{"formula": "barium magnesium hydride (Ba2Mg3H10)", "sg": "C2/m", "xc": "r2SCAN", "mean atomic volume [Å³ per atom]": 13}
{"formula": "N-diniobium pentoxide", "sg": "C2/m", "xc": "HSE06", "mean atomic volume [Å³ per atom]": 14, "measured": "Nb2O5 (C2/c): volume = 11.91 Å³/atom (diffraction)"}
{"formula": "tantalum nitride (Ta5N6)", "sg": "P63/mcm", "xc": "PBEsol", "mean atomic volume [Å³ per atom]": 11, "measured": "volume = 10.92 Å³/atom (diffraction)"}
{"formula": "scandium silicide (Sc5Si4)", "sg": "P41212", "xc": "r2SCAN", "mean atomic volume [Å³ per atom]": 19}
{"formula": "PSbSr2Zn", "sg": "P-6m2", "xc": "r2SCAN", "mean atomic volume [Å³ per atom]": 29}
{"formula": "intermetallic Ba3Al2Sn2", "sg": "Immm", "xc": "r²SCAN+rVV10", "mean atomic volume [Å³ per atom]": 36, "measured": "volume = 35.41 Å³/atom (diffraction)"}
{"formula": "pyrite-type PbO2", "sg": "Pa-3", "xc": "r2SCAN", "mean atomic volume [Å³ per atom]": 13, "measured": "PbO2 (P42/mnm): volume = 13.87 Å³/atom (diffraction)"}
{"formula": "strontium niobium oxide (Sr14Nb6O29)", "sg": "P1", "xc": "r²SCAN+rVV10", "mean atomic volume [Å³ per atom]": 15}
{"formula": "AsCdGaS", "sg": "Pca21", "xc": "r2SCAN", "mean atomic volume [Å³ per atom]": 24}
{"formula": "sodium cadmium sulfide (Na2CdS2)", "sg": "Ibam", "xc": "r²SCAN+rVV10", "mean atomic volume [Å³ per atom]": 23}
{"formula": "titanium copper silicide (Ti2CuSi2)", "sg": "C2/m", "xc": "r2SCAN", "mean atomic volume [Å³ per atom]": 14}
{"formula": "As3Te2", "sg": "R-3m", "xc": "r²SCAN+rVV10", "mean atomic volume [Å³ per atom]": 26}